Simulation summary

- ZnSb₂S (space group R3m): GAM computed band-gap energy 0.68 eV
- Ba₂ZnSeO₆ (space group Fm3̄m): PBEsol+D3(BJ) computed band-gap energy 0.00 eV
- ZnAlBSe₄ (space group I4̄), at the lattice parameters of ZnAlBS₄: hybrid DFT (HSE06) computed band-gap energy 3.36 eV
- indium gallium nitride In₄GaN₅ (space group I4̄): DFT (LDA) computed band-gap energy 0.00 eV [lab value: Ga0.2In0.8N (alloy, P63mc): band gap 0.98 eV (film, 10 K, photoluminescence)]